Simulation summary

1. FrPtF6 (R-3m, #166), +2% (0001) biaxial strain, out-of-plane dimension fixed: r2SCAN density of states N(E) averaged over approximately EF ± 0.2 eV 1.742 states/eV per atom, strain energy per atom 1.484 meV/atom, mean in-plane stress σ∥ (positive = tensile) 0.465 GPa
2. ordered NaGaS1.5Se0.5 (P3m1, #156), pressurized to 3 GPa: r²SCAN+D3(BJ) density of states N(E) averaged over approximately EF ± 0.2 eV 0.470 states/eV per atom
3. Ti4VPd3 (P4/mmm, #123): r²SCAN-L density of states N(E) averaged over approximately EF ± 0.2 eV 1.185 states/eV per atom
4. B1 tantalum carbide, +0.8% equibiaxial strain in (110): N12 density of states N(E) averaged over approximately EF ± 0.2 eV 0.308 states/eV per atom, mean Fermi velocity ⟨vF⟩ 9.573 10⁵ m/s, free-carrier plasma energy averaged over all directions 8.299 eV, orientationally averaged ρλ figure of merit 6.977 10⁻¹⁶ Ω m², strain energy per atom 2.764 meV/atom, mean in-plane stress σ∥ (positive = tensile) 5.571 GPa; vs experiment: unstrained TaC (Fm-3m): plasma energy = 7.9 eV (fit to optical phase data)
5. AlB3P2As2 (P3m1, #156), +2% equibiaxial strain in (0001): WC density of states N(E) averaged over approximately EF ± 0.2 eV 0.101 states/eV per atom
6. ordered Hf0.5Ti0.5Li (P4mm, #99): r2SCAN density of states N(E) averaged over approximately EF ± 0.2 eV 0.622 states/eV per atom, mean Fermi velocity ⟨vF⟩ 3.275 10⁵ m/s, free-carrier plasma energy averaged over all directions 3.479 eV, ωp (basal plane) 3.503 eV, Drude ħω_p (c-axis component) 3.430 eV, orientationally averaged ρλ figure of merit 17.45 10⁻¹⁶ Ω m²
7. CaMgGa3 (I-4m2): MS2 density of states N(E) averaged over approximately EF ± 0.2 eV 0.237 states/eV per atom
8. Fe5Pb (P-3m1): PBEsol density of states N(E) averaged over approximately EF ± 0.2 eV 0.672 states/eV per atom, spin polarization ratio near the Fermi energy -20.57 %, G_VRH 57.90 GPa, modulus of elasticity (Hill average) 154.3 GPa, second-order elastic constant C11 286.5 GPa, second-order elastic constant C12 118.0 GPa
9. RuAl4 (P-6m2, #187), constrained to the AgAl4 lattice: PBEsol density of states N(E) averaged over approximately EF ± 0.2 eV 0.521 states/eV per atom
10. Rb4SnP2 (R-3m, #166): HSEsol density of states N(E) averaged over approximately EF ± 0.2 eV 0.836 states/eV per atom
11. BaGeAs (P-6m2, #187): r2SCAN (remark: doubtful) density of states N(E) averaged over approximately EF ± 0.2 eV 0.419 states/eV per atom, mean Fermi velocity ⟨vF⟩ 6.633 10⁵ m/s
12. BaIr2Cu (R3m, #160): PBEsol density of states N(E) averaged over approximately EF ± 0.2 eV 1.046 states/eV per atom, mean Fermi velocity ⟨vF⟩ 2.494 10⁵ m/s, G_VRH 39.01 GPa, modulus of elasticity (Hill average) 103.5 GPa, second-order elastic constant C11 274.6 GPa, second-order elastic constant C12 109.6 GPa
13. Mo2Co2PtNi (P4/mmm, #123), constrained to the Fe2Co2PtNi lattice: HSE06 density of states N(E) averaged over approximately EF ± 0.2 eV 0.641 states/eV per atom
14. DyCu4In (F-43m, #216): BEEF-vdW density of states N(E) averaged over approximately EF ± 0.2 eV 1.527 states/eV per atom, spin polarization ratio near the Fermi energy -79.98 %
15. Cr8N (Fm-3m, #225): PBEsol density of states N(E) averaged over approximately EF ± 0.2 eV 1.463 states/eV per atom
16. ZnAl5 (P-1): HSE06 (remark: doubtful: the cells may differ in a second way, such as a distortion that only some of them made, so their differences needn't come from the stated change) density of states N(E) averaged over approximately EF ± 0.2 eV 0.321 states/eV per atom
17. Heusler TiCo2Al (Fm-3m, #225), +3.6% (001) biaxial strain, out-of-plane dimension fixed: TASK (remark: doubtful) density of states N(E) averaged over approximately EF ± 0.2 eV 0.332 states/eV per atom, mean Fermi velocity ⟨vF⟩ 4.462 10⁵ m/s, spin polarization ratio near the Fermi energy 53.44 %, max. atomic spin moment ms 1.049 μ_B; vs experiment: unstrained TiCo2Al (Fm-3m): ordered moment = 0.35 μB (for Co)
18. Pt5AlSi (P4/mmm, #123): PBEsol density of states N(E) averaged over approximately EF ± 0.2 eV 0.462 states/eV per atom, G_VRH 97.14 GPa, modulus of elasticity (Hill average) 257.0 GPa, second-order elastic constant C11 341.5 GPa, second-order elastic constant C12 216.7 GPa, second-order elastic constant C13 176.3 GPa
19. SnPtS2Te2 (P3m1, #156): rVV10 (remark: doubtful: it relaxed to a cell whose proportions differ from the given one's by over 8%) density of states N(E) averaged over approximately EF ± 0.2 eV 0.417 states/eV per atom, G_VRH 13.00 GPa, modulus of elasticity (Hill average) 35.42 GPa, second-order elastic constant C11 84.51 GPa, second-order elastic constant C12 48.58 GPa, second-order elastic constant C13 31.70 GPa
20. Mo3Ag (P2/m, #10): PBEsol density of states N(E) averaged over approximately EF ± 0.2 eV 0.801 states/eV per atom, mean Fermi velocity ⟨vF⟩ 3.899 10⁵ m/s, G_VRH 58.57 GPa, modulus of elasticity (Hill average) 160.8 GPa, isotropic Poisson ratio (VRH) 0.373, polycrystalline longitudinal sound velocity 5.250 km/s
21. CuYSn (P63mc, #186): PBEsol density of states N(E) averaged over approximately EF ± 0.2 eV 0.162 states/eV per atom
22. A15 vanadium-gallium: HISS density of states N(E) averaged over approximately EF ± 0.2 eV 1.033 states/eV per atom
23. W2Ir3Zn (P4/mmm, #123): LDA density of states N(E) averaged over approximately EF ± 0.2 eV 0.446 states/eV per atom
24. Nb3V3AlSn (R3): r²SCAN+rVV10 density of states N(E) averaged over approximately EF ± 0.2 eV 1.333 states/eV per atom
25. ordered Zr0.5Ti1.5C (Pm, #6): N12 density of states N(E) averaged over approximately EF ± 0.2 eV 0.573 states/eV per atom
26. ScCu4In (F-43m, #216): HSE03 density of states N(E) averaged over approximately EF ± 0.2 eV 0.082 states/eV per atom
27. MgZr2Au (P4mm, #99), constrained to the MgZr2Rh lattice: WC density of states N(E) averaged over approximately EF ± 0.2 eV 0.575 states/eV per atom, mean Fermi velocity ⟨vF⟩ 4.068 10⁵ m/s
28. Y3PtAl3Si2 (P-62m, #189): r²SCAN+rVV10 density of states N(E) averaged over approximately EF ± 0.2 eV 0.366 states/eV per atom
29. ZrCuZn2 (F-43m): PBEsol density of states N(E) averaged over approximately EF ± 0.2 eV 0.344 states/eV per atom, mean Fermi velocity ⟨vF⟩ 6.583 10⁵ m/s, G_VRH 42.83 GPa, modulus of elasticity (Hill average) 115.5 GPa, second-order elastic constant C11 161.3 GPa, second-order elastic constant C12 109.4 GPa
30. InPb (P4/mmm), on the lattice of InSn: AM05 density of states N(E) averaged over approximately EF ± 0.2 eV 0.464 states/eV per atom, mean Fermi velocity ⟨vF⟩ 11.87 10⁵ m/s
31. ReMoS4 (Amm2, #38): HSE06+D3(BJ) density of states N(E) averaged over approximately EF ± 0.2 eV 0.349 states/eV per atom
32. Ti3Ni2Ga (P4/mmm, #123): MS-B86bl density of states N(E) averaged over approximately EF ± 0.2 eV 1.017 states/eV per atom